Calculated properties

Formula & Space group & Case & Functional & Remark & Volume [Å³ per atom] & measured \\
\hline
trigonal KNaHfF$_{6}$ & P312, trigonal & - & DFT-r2SCAN & - & 17 & - \\
W2Mo2SSe7 & P3m1 & - & r²SCAN+rVV10 & - & 20 & - \\
cubic YCu$_{4}$Ag & F-43m, cubic & - & HISS & - & 15 & - \\
trigonal NaIrTe$_{2}$ & P-3m1, trigonal & - & DFT-HSE06 & - & 25 & - \\
monoclinic GeTiO$_{4}$ & P2$_{1}$/c, monoclinic & - & DFT-PBEsol & - & 10 & - \\
rhombohedral RbCd$_{4}$P$_{2}$Sb & R-3m, rhombohedral & - & MACE-MPA-0 (machine-learned potential) & - & 28 & - \\
hexagonal Nb$_{4}$TiCN$_{4}$ & P-6m2, hexagonal & - & DFT-r2SCAN & - & 11 & - \\
orthorhombic Na$_{2}$PdF$_{3}$Br & Amm2, orthorhombic & - & OFR2 & - & 16 & - \\
tetragonal LaGa$_{3}$Al$_{4}$ & P4/mmm, tetragonal & - & DFT-PBEsol & - & 20 & - \\
tetragonal MgAl$_{2}$Se$_{4}$ & I-42m, tetragonal & (001) biaxial strain, ε = -1.5% & DFT (LDA) & - & 24 & - \\
beta-Sn & I41/amd & +1% uniaxial strain along [001] & LDA+SOC & - & 26 & unstrained Sn (I41/amd): volume 27.05 Å³/atom (diffraction) \\
YPt2Pd & Cmmm & - & DFT-HSE06 & - & 17 & - \\
tetragonal CsBe$_{4}$As$_{3}$ & P4/mmm, tetragonal & - & DFT-PBEsol & - & 18 & - \\
In2GaSb3 & P3m1 & - & DFT-r2SCAN & - & 33 & - \\
monoclinic In$_{2}$AlGaP$_{3}$As & Cm, monoclinic & (010) biaxial strain, ε = -1% & GFN1-xTB (tight binding) & - & 24 & - \\
rhombohedral CuSiAsS & R3m, rhombohedral & - & DFT (LDA) & - & 18 & - \\
cubic MnTiF$_{6}$ & Fm-3m, cubic & - & MS-B86bl & - & 16 & - \\
trigonal Rb$_{2}$KAt$_{3}$ & P-3m1, trigonal & - & r²SCAN+SOC & - & 53 & - \\
rhombohedral LaAuGa$_{2}$ & R-3m, rhombohedral & - & vdW-DF2 & - & 25 & - \\
Ti2WNi & Fm-3m & - & MACE-MPA-0 (machine-learned potential) & - & 15 & - \\
trigonal RaCaPd$_{2}$O$_{6}$ & P3m1, trigonal & - & r²SCAN+D3(BJ) & - & 15 & - \\
orthorhombic Ca$_{2}$MgCo$_{2}$ & Immm, orthorhombic & - & DFT-HSE06 & doubtful & 24 & - \\
rhombohedral Li$_{2}$ZrCl$_{6}$ & R-3, rhombohedral & - & DFT (LDA) & - & 21 & - \\
monoclinic ZrTi$_{3}$N$_{4}$O$_{2}$ & Cm, monoclinic & - & r²SCAN+rVV10 & - & 11 & - \\
BaAu2P4 & Fddd & +2% biaxial strain in the (010) plane & DFT-HSE06 & - & 24 & unstrained BaAu2P4 (Fddd): volume 22.54 Å³/atom (293 K, diffraction) \\
tetragonal BaLa$_{2}$Hg$_{3}$ & P4/mmm, tetragonal & - & DFT (LDA) & - & 29 & - \\
post-perovskite MgGeO$_{3}$ & Cmcm, orthorhombic & +2.25% [010] uniaxial strain & PET-OMat-S (machine-learned potential) & - & 10 & unstrained MgGeO3 (C2/c): volume 10.88 Å³/atom (293 K, diffraction) \\
Cd4ZnSeTe4 & I-4m2 & -1.5% biaxial strain in the (001) plane & PET-MAD-S 1.6 (machine-learned potential) & - & 32 & - \\
tetragonal Tl$_{2}$AlGaS$_{4}$ & I-42m, tetragonal & - & DFT-r2SCAN & - & 25 & - \\
monoclinic Cd$_{2}$SrWO$_{6}$ & C2/m, monoclinic & - & DFT-HSE06 & - & 14 & - \\
Ti2Ag & I4/mmm & - & HSE12s & - & 17 & - \\
orthorhombic KLi$_{2}$Bi & Pmmn, orthorhombic & - & WC & - & 29 & - \\